Calculated properties

Formula, Symmetry, System, Functional, Calculated VBM–CBM gap [eV], lab value
Li7SiF3, "P4/mmm, #123", -, r2SCAN meta-GGA, 0.00, -
ZnGeO3 ilmenite, -, -, HSE06 hybrid DFT, 4.42, -
KSi2N3, "Cmc21, #36", -, DD-r2SCANH, 6.08, -
Lu2GeMoO8, "I-4, #82", -, HSE06 hybrid DFT, 3.84, -
K2PdCl4, P4/mmm, start: r²SCAN, GW (G₀W₀@r2SCAN), 4.01, "optical gap = 1.83 eV (single crystal, 8 K, optical absorption)"
Pb2ZnTeO6, "R-3, #148", -, r2SCANh, 2.91, -
EuAu6Si3, "C2/m, #12", -, r2SCAN meta-GGA, 0.00, -
LiMo2S4F, "R3m, #160", -, HSE06 hybrid DFT, 1.46, -
Zr3Bi, "I-4, #82", -, DFT (PBE), 0.00, "Zr3Bi (A15, Pm-3n): band gap = 0 eV (a metal, no gap)"
Sr2Mn2SbAs3, Imm2, -, r2SCAN+rVV10, 0.19, -
Ta2MnFe5B2, P4/mbm, -, DFT (PBE), 0.00, -
AcOBr, "P4/nmm, #129", -, HSE06 hybrid DFT, 5.46, -
RhTeI, C2/m, -, an optimally tuned hybrid with spin-orbit coupling, 0.80, -
Li2MoO4, "Fd-3m, #227", -, r2SCAN meta-GGA, 4.37, -
Cs2Ag2ZrSe4, "C222, #21", -, HSEsol, 2.66, -
TlI, "F-43m, #216", without spin polarization, r2SCAN meta-GGA, 2.95, TlI (Cmcm): band gap = 2.79 eV